Formula  Space group  Case  Method  Remark  Result  experimental value
Au3CuSn4  P2/m, monoclinic  -2.4% biaxial strain parallel to (010)  PW91  -  density of states within about 0.2 eV of the Fermi level 0.326 states/eV per atom  -
Li8PtO6  R-3, rhombohedral  at a pressure of 2.5 GPa  LAK  -  calculated band gap 2.73 eV  -
LiGaAsCl  I2_12_12_1, orthorhombic  -  GGA-PBE  -  transverse speed of sound in a polycrystal 1.861 km/s; elastic Debye temperature 216.1 K  -
NaMoS3  Pm-3m, cubic  at a pressure of 3 GPa  rSCAN  -  density of states within about 0.2 eV of the Fermi level 0.494 states/eV per atom  -
Au2Cu2InSb  I4mm, tetragonal  -  LDA  doubtful: it includes the strain energy of another functional's geometry  formation energy -0.09 eV per atom  -
InVSe4  P2_1/c, monoclinic  ferromagnetic  WC  -  density of states within about 0.4 eV of the Fermi level 0.525 states/eV per atom; spin polarisation near the Fermi level 13.01 %; largest spin moment on one atom 1.389 μB  -
HfZrN2  P4/mmm, tetragonal  -  LDA  -  formation energy -2.18 eV per atom  -
GaAlNAs  P3m1, trigonal  -2% biaxial strain parallel to (0001)  LDA  -  mean Fermi velocity 3.926 10⁵ m/s; energy relative to the unstrained cell 8.247 meV/atom; mean in-plane stress, positive in tension -4.205 GPa  -
InGa2PAs2  Imm2, orthorhombic  -2% biaxial strain parallel to (001)  GGA-PBE  -  hole mass (harmonic mean over directions) 0.090 m_e  -
rubidium germanium iodide  Pm-3m, cubic  at a pressure of 2 GPa  HSE06@PBE  -  calculated band gap 0.77 eV  -
La2PdSi6  Amm2, orthorhombic  -  GGA-PBEsol  -  calculated band gap 0.00 eV  -
Hf3Ti2N5  R-3m  +1% uniaxial strain along [11-20], other dimensions held  MACE-MPA-0 (machine-learned potential)  -  energy relative to the unstrained cell 1.490 meV/atom; uniaxial stress, positive in tension 4.325 GPa  -
SrCeAlO4  I4mm, tetragonal  -  GGA-PBE  -  largest spin moment on one atom 0.905 μB  -
rock-salt nickel oxide  -  -  GGA-PBE  -  volume 9.3 Å³ per atom  volume 9.11 Å³/atom (diffraction)
Fe5B2Si  I4/mcm, tetragonal  uniaxial strain ∥ [001]: +1.5%  GGA-PBEsol  -  density of states within about 0.4 eV of the Fermi level 0.858 states/eV per atom; spin polarisation near the Fermi level -40.49 %; largest spin moment on one atom 2.103 μB  -
LiMnHf2F11  Cm  -  PBE+U  -  formation energy -3.84 eV per atom  -
BaY2Ta2O9  I4/mmm, tetragonal  at a pressure of 4 GPa  r²SCAN  -  hole mass (harmonic mean over directions) 1.431 m_e  -
AgCu  P3m1, trigonal  -0.75% biaxial strain parallel to (11-20)  AM05  -  density of states within about 0.2 eV of the Fermi level 0.289 states/eV per atom; mean Fermi velocity 11.15 10⁵ m/s  -
cubic perovskite SrFeO3  Pm-3m  spins alternating (111) planes  GGA-PBEsol  -  net magnetic moment 0.00 μB per atom  SrFeO3 (Pm-3m): saturation moment per atom 0.7 μB (in a saturating field, 4 K, pulsed-field magnetization along [111])
TiTa2Si6  C222  +1.6% uniaxial strain along [100]  r²SCAN  -  density of states within about 0.2 eV of the Fermi level 0.221 states/eV per atom  -
FeZn5O6  Cm  -  GGA-PBE  -  volume 12.4 Å³ per atom  -
tetragonal yttrium oxychloride  P4/nmm, tetragonal  +3% biaxial strain parallel to (001)  GGA-PBEsol  -  mean electron effective mass 0.79 electron masses  -
AgTe3  Im-3m  -1.5% uniaxial strain along [111]  GGA-PBE  doubtful  density of states within about 0.2 eV of the Fermi level 0.415 states/eV per atom; mean Fermi velocity 8.100 10⁵ m/s  -
W2Ta  P-3m1, trigonal  -  GGA-PBE  without LO-TO splitting  highest zone-center phonon frequency 187 cm⁻¹  -